According to PET-OMAD-S (machine-learned potential), indium pyrosilicate in No. 12 has an atomic volume of 12 Å3/atom. Measurements on it find a volume of 11.89 Å³/atom (300 K, diffraction).

At the MACE-MPA-0 (machine-learned potential) level, In5NAs4 in No. 160 shows an atomic volume of 27 Å3/atom.

According to DFT (PBEsol), SnSi3O8 in P2/m (+0.75% uniaxial strain along [001]) has an atomic volume of 9 Å3/atom.

According to rVV10, Si2CGe in Cm (-0.5% biaxial strain in the (001) plane) has an atomic volume of 19 Å3/atom.

According to DFT (PBEsol), TaCsS3 in No. 186 (+2% equibiaxial strain in (0001)) has an atomic volume of 28 Å3/atom.

At the DFT (PBE) level, CdZn4S5 in R3m (+2.4% biaxial strain in the (10-10) plane) shows an atomic volume of 21 Å3/atom.

According to DFT (PBEsol), rock-salt vanadium monohydride in No. 225 has an atomic volume of 7 Å3/atom.

At the SevenNet-l3i5 (machine-learned potential) level, PbSi5N8 in No. 166 (+1.5% equibiaxial strain in (0001)) shows an atomic volume of 10 Å3/atom.

At the PET-OMat-S (machine-learned potential) level, Al2InSc4N7 in No. 160 (uniaxial strain ∥ [1-100]: +1.5%) shows an atomic volume of 11 Å3/atom.

According to DFT (PBEsol), cubic PbTiO3 in Pm-3m (started as Pm-3m) has an atomic volume of 12 Å3/atom. In experiments on PbTiO3 (P4mm), the volume is 12.68 Å³/atom (298 K, diffraction).

At the PET-MAD-S 1.6+D3(BJ) (machine-learned potential) level, GaIn2N3 in No. 8 (uniaxial strain ∥ [001]: -1.2%) shows an atomic volume of 14 Å3/atom.

According to DFT (PBE), Ti4SiPd in No. 187 has an atomic volume of 16 Å3/atom.

At the PET-OMat-S (machine-learned potential) level, Zn5Cu4Ni in No. 123 (-0.8% equibiaxial strain in (001)) shows an atomic volume of 13 Å3/atom.

At the DFT (PBEsol) level, GePbCSn in No. 156 shows an atomic volume of 22 Å3/atom.

According to DFT (PBE), Ga2Al2N2AsP in P2 (+1% biaxial strain in the (001) plane) has an atomic volume of 16 Å3/atom.

At the DFT (PBEsol) level, In4Ag6AuNi in No. 8 (+2% equibiaxial strain in (010)) shows an atomic volume of 18 Å3/atom.

According to DFT (PBE), AuBi3 in P4/mmm has an atomic volume of 32 Å3/atom.

At the vdW-DF-C09 level, CuAuO4 in No. 38 shows an atomic volume of 10 Å3/atom.

At the PET-OMat-S (machine-learned potential) level, NiCdTe2 in No. 166 shows an atomic volume of 23 Å3/atom.

At the DFT (r2SCAN) level, NiPd3Pt4Si8 in No. 6 (+3% equibiaxial strain in (001)) shows an atomic volume of 15 Å3/atom.

At the RPBE level, PbPt6Sb in No. 123 (uniaxial strain ∥ [110]: +0.75%) shows an atomic volume of 18 Å3/atom.

At the DFT (PBEsol) level, SnSiO4 in No. 5 shows an atomic volume of 18 Å3/atom.

According to PBE+U, K2Tl3FeO4 in Ibam has an atomic volume of 28 Å3/atom.

According to DFT (r2SCAN), rock-salt caesium chloride in No. 225 has an atomic volume of 43 Å3/atom. Measurements on it find a volume of 43.24 Å³/atom (diffraction).